{"compound": "Al4PAs2Sb", "space_group": "#6", "method": "PBEsol", "a-axis length [Å]": 6.656, "length of lattice vector b [Å]": 4.052, "c-axis lattice parameter [Å]": 7.028, "density ρ [g cm⁻³]": 3.596, "avg. NN distance rNN [Å]": 2.442, "angle β between the conventional lattice vectors a and c [deg]": 90.03}
{"compound": "orthorhombic FeSe", "space_group": "#67", "system": "-1.5% biaxial strain in the (001) plane", "method": "LDA", "D(E) averaged from about 0.4 eV below to about 0.4 eV above EF [states/eV per atom]": 0.731, "highest spin moment of any atom [μ_B]": 1.508}
{"compound": "GaAlN2", "space_group": "P3m1", "system": "-1.6% biaxial strain in the (11-20) plane", "method": "PBEsol", "calculated Eg (direct) [eV]": 2.747}
{"compound": "TlSe-type TlInTe2", "space_group": "#140", "experiment": "volume = 32.28 Å³/atom (diffraction)", "method": "LDA", "volume per atom [A^3/atom]": 31}
{"compound": "TmNiSb", "space_group": "#216", "method": "PBE", "D(E) averaged from about 0.2 eV below to about 0.2 eV above EF [states/eV per atom]": 4.500, "mean Fermi speed [10⁵ m/s]": 0.508, "electron spin polarization in an energy window around EF [%]": -90.98, "highest spin moment of any atom [μ_B]": 1.489}
{"compound": "WMoS2Se2", "space_group": "#6", "method": "PBE+D3(BJ)", "volume per atom [A^3/atom]": 19}
{"compound": "ScTeCl", "system": "2D slab, +3% biaxial strain in its plane", "method": "HSEsol", "remark": "doubtful", "ionization potential (IP) [eV]": 5.3}
{"compound": "CuSbOS", "space_group": "#160", "system": "at 2 GPa", "method": "SevenNet-0 (machine-learned potential)", "volume per atom [A^3/atom]": 18}
{"compound": "cassiterite (SnO2)", "system": "+2% uniaxial strain along [001], other dimensions held", "experiment": "unstrained SnO2 (rutile, P42/mnm): highest zone-centre phonon = 779.5 cm⁻¹ (powder, 80 K, Raman spectroscopy)", "method": "SevenNet-l3i5+D3(BJ) (machine-learned potential)", "remark": "without LO-TO splitting", "highest optical phonon frequency at Γ [cm^-1]": 723}
{"compound": "ZrNbMo2N4", "space_group": "P2/m", "system": "+1.5% biaxial strain in the (001) plane", "method": "PET-OMat-S (machine-learned potential)", "E_strain [meV/atom]": 7.362, "direction-averaged in-plane stress σip (positive for tension) [GPa]": 6.946}
{"compound": "Ni2Tl3O4", "space_group": "Fddd", "method": "PBE+U", "volume per atom [A^3/atom]": 16}
{"compound": "As2SiTeO8", "space_group": "#6", "method": "GW (G₀W₀@PBE)", "calculated band gap Eg [eV]": 2.9}